Calculations on W2PtAl5 (P4/mmm) with PBEsol yield a formation energy per atom of -0.15 eV/atom. Calculations on KScTi2O6 (Amm2) with SevenNet-l3i5 (machine-learned potential) (remark: without LO-TO splitting) yield a highest optical phonon frequency at Γ of 762 cm-1. Calculations on Zr2TiPtSi4 (Pm) (+1% biaxial strain in the (100) plane) with r2SCAN yield a first-shell Si bond distance (max.) of 3.023 Å and a strain perpendicular to the (100) plane of -0.872 %. Calculations on C15 Ir$_2$Y with r2SCAN yield a formation energy per atom of -0.90 eV/atom. In experiments on it, the formation enthalpy is -178 kJ/mol, or -0.616 eV per atom (give or take 0.029, by direct-synthesis calorimetry). Calculations on gamma′-Ni3Al (Pm-3m) (at 12 GPa) with PBEsol yield a magnetic moment of 0.16 μB per atom. In the lab, Ni3Al (L12, Pm-3m) at ambient pressure shows a saturation moment per atom of 0.0575 μB. Calculations on MgCdGa4O8 (F-43m) (+2% uniaxial strain along [110], other dimensions held) with PBEsol (remark: doubtful) yield a hole eff. mass (directional harmonic avg.) of 2.901 m_0. With MS2, we obtain for orthorhombic TiHfSi$_2$ (Cmmm) (remark: doubtful: it includes the strain energy of another functional's geometry) a formation energy per atom of -0.39 eV/atom. With PBE, we obtain for hexagonal CuCo (P-6m2) a DOS within ~0.2 eV of E$_F$ of 0.980 states/eV per atom, a mean carrier speed at the Fermi energy of 3.282 10⁵ m/s, a spin polarization ratio near the Fermi energy of -66.29 % and a largest local magnetic moment (spin contribution) of 1.686 μB.